Computed values

crystal & space group & case & theory & result & expt. \\
\hline
ordered Cs$_{1.75}$Li$_{0.25}$PtBr$_2$Cl$_4$ & Cm, no. 8 & - & HSEsol & volume 31 Å³ per atom & - \\
Ir$_6$Ba$_4$O$_{19}$ & I23, no. 197 & - & r2SCAN meta-GGA & largest atomic magnetic moment 0.43 Bohr magnetons; saturation magnetization 0.00 T; min(E$_{non}$-FM) − E$_{FM}$ -8 meV per magnetic atom & - \\
Cr$_4$Gd$_4$SiO$_{20}$ & C2/m, no. 12 & - & r2SCAN meta-GGA & enthalpy of formation -2.7 eV atom⁻¹ & - \\
MgAs2O6 & P-31m & - & r²SCAN+rVV10 & incompressibility 157 GPa & - \\
MoCuO$_4$ & Imma, no. 74 & - & r²SCAN+U+rVV10 & density ρ 4.83 g/cc; E$_{hull}$ (compound itself excluded from the hull) 114 meV/atom & - \\
PtB & P6$_3$/mmc, no. 194 & - & r2SCAN meta-GGA & enthalpy of formation 0.1 eV atom⁻¹ & - \\
Th2PaP4 & I-42d & - & r2SCAN meta-GGA & largest atomic magnetic moment 0.53 Bohr magnetons; saturation magnetization 0.06 T; magnitude of the spin polarisation of the Fermi-level density of states 71 %; min(E$_{non}$-FM) − E$_{FM}$ 16.8 meV per magnetic atom & - \\
Ti$_4$Ag$_2$O$_9$ & P$\bar{3}$c1, no. 165 & - & DFT (PBEsol) & volume 12 Å³ per atom & - \\
In$_{23}$AgSb$_8$S$_{48}$ & Pm, no. 6 & - & HSEsol & calculated E$_g$ 1.9 eV & - \\
MgLiKSiTe$_4$ & I$\bar{4}$, no. 82 & - & HSE06 hybrid DFT & net spin moment 0.0 Bohr magnetons per atom & - \\
ordered ScGa$_{0.5}$Al$_{0.5}$O$_3$ & P2$_1$/c, no. 14 & - & HSE06+D3 & enthalpy of formation -3.2 eV atom⁻¹ & - \\
Sn$_6$CdMg$_5$As$_{12}$ & I$\bar{4}$, no. 82 & - & r2SCAN meta-GGA & density ρ 4.61 g/cc; E$_{hull}$ (compound itself excluded from the hull) 13 meV/atom; cohesive energy E$_c$ 3.02 eV atom⁻¹ & - \\
CuSc (010) & Cmcm, no. 63 & - & r2SCAN meta-GGA & specific surface energy 1.2 J/m2 & - \\
InNb$_8$Ta$_8$Se$_6$S & Pmm2, no. 25 & - & r²SCAN+rVV10 & net spin moment 0.0 Bohr magnetons per atom & - \\
MgGa3Ru4(BO3)8 & R-3 & - & r2SCAN meta-GGA & incompressibility 206 GPa & - \\
Bi$_5$TlB$_{10}$O$_{24}$ (001) & P$\bar{1}$, no. 2 & - & r²SCAN+rVV10 & semi-local DFT ionization potential (IP) 8.35 eV; electron affinity at the semilocal level 6.02 eV & - \\
CsAlTaSi2N5 & P3 & - & r²SCAN+rVV10 & density ρ 4.24 g/cc; E$_{hull}$ (compound itself excluded from the hull) 68 meV/atom; cohesive energy E$_c$ 5.89 eV atom⁻¹; total density of states (TDOS) at E$_F$ 0.22 per eV per atom & - \\
Sr$_3$SbI$_3$ & I4$_1$32, no. 214 & - & HSE06 hybrid DFT & calculated E$_g$ 2.3 eV & - \\
Ac$_3$BC$_2$N (130) & Cmcm, no. 63 & - & r2SCAN meta-GGA & work function φ 2.5 eV & - \\
Co2ZnSb & P-3m1 & - & r2SCAN meta-GGA & enthalpy of formation 0.1 eV atom⁻¹ & - \\
Bi2Fe4O9 & Pbam & - & HSE06 hybrid DFT & calculated E$_g$ 3.6 eV & band gap = 2.1 eV (approximate value) \\
GaIr$_3$Mn$_2$ (001) & P4/mmm, no. 123 & slab: large & learned potential, on a structure that it relaxed and DFT didn't & H adsorption energy from a machine-learned potential (geometry optimized with that potential, not DFT) -0.48 eV & - \\
guanajuatite (Bi$_2$Se$_3$) & - & - & r²SCAN+rVV10 & incompressibility 31 GPa & Bi2Se3 (R-3m): bulk modulus = 32.9 GPa (powder, equation-of-state fit) \\
Sr3ZrSi2O9 & P21/c & - & r2SCAN meta-GGA & net spin moment 0.0 Bohr magnetons per atom & - \\